Computed values

crystal; symmetry; case; method; remark; result; experiment
face-centered cubic Pd(111) surface; -; slab thickness = 13.4 Å; DFT (LDA); -; density of states within about 0.2 eV of the Fermi level 2.207 states/eV per atom; -
CCdSiTe(11-20) surface; R3m; slab thickness = 5.8 Å; WC; -; ionization energy 5.2 eV; -
FeNiSe2; P-3m1; -; DFT-PBE; -; "density of states within about 0.2 eV of the Fermi level 1.055 states/eV per atom; mean Fermi velocity 2.581 10⁵ m/s; shear modulus (Hill average) 37.28 GPa; Young's modulus (Hill average) 101.7 GPa; elastic constant C11 190.0 GPa; elastic constant C12 100.6 GPa"; -
GeSi2; P3m1; neutral Ge vacancy (next to 4 Ge), 36-atom cell; DFT (LDA); doubtful; "net spin moment of the cell 0.138 μB; largest spin moment on one atom 0.013 μB"; -
MnSe(10-10) surface; P63/mmc; slab thickness = 9.8 Å; DFT (LDA); not the ground state; work function 5.0 eV; -
Br3CdRb; Pm-3m; -; DFT (r2SCAN); -; "longitudinal speed of sound in a polycrystal 3.298 km/s; transverse speed of sound in a polycrystal 1.750 km/s; elastic Debye temperature 180.8 K"; -
Al3GaO6; R3; neutral H at an interstitial site (H_i), supercell of 40 atoms; revPBE; -; "calculated widest gap near the Fermi level 4.156 eV; calculated gap between filled and empty levels 0.000 eV"; Al3GaO6 (alloy, R-3c): band gap = 7.88 eV (film, XPS energy-loss onset)
rhombohedral S2W; -; freestanding sheet, 2-layer slab; DFT (LDA); -; cleavage energy 0.3 J/m²; -
MoNbS6W; Cm; freestanding sheet, 2-layer slab; PBE+D3(BJ); -; "mean distance to the nearest neighbour 2.412 Å; height between the outermost atoms 9.068 Å; mean spacing of the layers 5.901 Å"; -
BaO6SrTiZr; F-43m; -; r2SCAN0; -; calculated band gap 5.0 eV; -
Ge7Si; P3m1; neutral Ge vacancy (VGe) (site 5 of 7), 32-atom cell, Ge-rich growth conditions; PET-MAD-S 1.6 (machine-learned potential); -; formation energy 2.8 eV; -
Pd3P2S8; P-3m1; sheet, 2 layers; vdW-DF; -; ionization energy 6.2 eV; -